Calculated properties

Q: What does r²SCAN give for VBe2C2 in P-3m1?
A: The formation energy is -0.33 eV/atom.

Q: What does r²SCAN give for NaCo4Al2As2 in P4/mmm (remark: the magnetic order is undecided)?
A: The largest atom-resolved magnetic moment is 0.31 μB, the spontaneous magnetization is 0.00 T, the magnitude of the spin polarisation of the Fermi-level density of states is 0.00 % and the energy of the lowest non-ferromagnetic order relative to the ferromagnetic state is 0.0 meV per magnetic atom.

Task: estimate the HSE result for InGaO3 in Pna21.
Answer: calculated smallest valence-to-conduction band separation at the same k-point 3.31 eV, calculated density 6.47 g/cc and energy relative to competing phases 42 meV atom⁻¹
Measurements on InGaO3 (β-Ga2O3 type, C2/m) find a band gap of 3.3 eV (approximate).

Q: What does r²SCAN+U give for Cu3VO4 in C222?
A: The formation energy is -1.28 eV/atom.

Q: What does G₀W₀@r²SCAN (with r²SCAN's spin-orbit coupling added) give for SnTe in Pnma?
A: The smallest direct bandgap in single-shot GW (G₀W₀) with spin–orbit effects is 0.90 eV and the calculated offset of the smallest direct gap above the band gap in G0W0 with SOC is 0.38 eV.

Q: What does r²SCAN give for W13Re12Ga4 in I-43m (spin polarization neglected)?
A: The calculated density is 17.92 g/cc, the cohesive energy per atom is 6.95 eV/atom and the D(E_F) is 0.604 per eV per atom.

Task: estimate the r²SCAN, of the electrons alone, at long wavelengths result for orthorhombic perovskite NdLuO3.
Answer: linear birefringence 0.071 and RI 2.072

Task: estimate the r²SCAN+rVV10 result for MgSb6 in C2/m.
Answer: formation energy 0.05 eV/atom

Task: estimate the r²SCAN result for a (10-10)-oriented TaW2Mo2 surface in R-3m.
Answer: workfunction 4.07 eV

Task: estimate the r²SCAN result for Ni8Pt8B in I4/mmm.
Answer: atomic volume 12.8 A^3/atom

Q: What does r²SCAN give for a (0001)-oriented Zr3Ni6Al2 surface in P-6m2 (spin polarization neglected)?
A: The surface energy per unit area is 1.92 J/m^2.

Task: estimate the r²SCAN result for Ti2AlB6 in C2/m.
Answer: total magnetic moment per atom 0.00 μB/atom

Q: What does r²SCAN give for LiTa3N4 in Pm-3m?
A: The atomic volume is 10.1 A^3/atom.

Task: estimate the r²SCAN+U+rVV10 result for Cs2Sc2Ti3O10 in C2/c.
Answer: bulk elastic modulus 76 GPa

Q: What does r²SCAN give for NiGaSi in F-43m?
A: The atomic volume is 13.8 A^3/atom.

Q: What does r²SCAN give for 4H-GaSb?
A: The bulk elastic modulus is 53 GPa.
Experiment gives GaSb (zincblende, F-43m) a bulk modulus of 57 GPa.

Q: What does r²SCAN give for ordered NaIn0.5Al0.5Se2 in I-42m?
A: The calculated smallest valence-to-conduction band separation at the same k-point is 2.54 eV.

Task: estimate the DD-r²SCANH with spin-orbit coupling result for ordered NaAlSiTeSe2.5S0.5 in P1.
Answer: calculated energy gap 3.33 eV

Task: estimate the r²SCAN result for Ti2V2O9 in C2/m.
Answer: calculated density 3.50 g/cc, energy relative to competing phases 57 meV atom⁻¹ and cohesive energy per atom 6.23 eV/atom

Q: What does r²SCAN give for Li2ZrO3 in C2/m?
A: The total magnetic moment per atom is 0.00 μB/atom.

Q: What does HSE give for Ca4SnAs4 in P-421c?
A: The calculated smallest valence-to-conduction band separation at the same k-point is 1.33 eV.

Task: estimate the r²SCAN+rVV10 result for a (132)-oriented HgZn2Te3 surface in Imm2.
Answer: surface energy per unit area 0.37 J/m^2

Q: What does r²SCAN+rVV10 give for a (11-20)-oriented NaNbTe2 surface in R3m?
A: The ionization potential (IP) is 4.24 eV.

Q: What does r²SCAN give for a (100)-oriented Mg3Cu2Al surface in Fd-3m?
A: The surface energy per unit area is 1.23 J/m^2.

Q: What does r²SCAN give for CsRb5BaBi4Zr4O18 in P2/m?
A: The bulk elastic modulus is 55 GPa.

Q: What does r²SCAN give for Sc4Hf2C5 in C2/m?
A: The calculated density is 6.30 g/cc, the energy relative to competing phases is 53 meV atom⁻¹, the cohesive energy per atom is 6.83 eV/atom and the D(E_F) is 0.08 per eV per atom.

Q: What does r²SCAN give for a (11-23)-oriented La2Cr2Co12Si3 surface in R-3m?
A: The surface energy per unit area is 1.45 J/m^2.

Q: What does r²SCAN give for Al3TaO7 in P-1?
A: The bulk elastic modulus is 225 GPa.

Task: estimate the r²SCAN result for Na2Ru2O7 in Ima2.
Answer: bulk elastic modulus 130 GPa

Task: estimate the r²SCAN result for RbTlF4 in Pbcm.
Answer: calculated density 5.58 g/cc, energy relative to competing phases -2 meV atom⁻¹ and cohesive energy per atom 3.46 eV/atom
As measured, RbTlF4 (Pca21) has a density of 5.77 g/cm³ (measured density).

Task: estimate the r²SCAN result for PtSi in I4/mcm.
Answer: formation energy -0.60 eV/atom
Measurements on PtSi (Pnma) find a formation enthalpy of -120 kJ/mol, or -0.62 eV/atom (298.15 K).

Q: What does r²SCAN give for Sc17Mo3TcO35F in P1?
A: The energy relative to competing phases is 36 meV atom⁻¹ and the cohesive energy per atom is 6.76 eV/atom.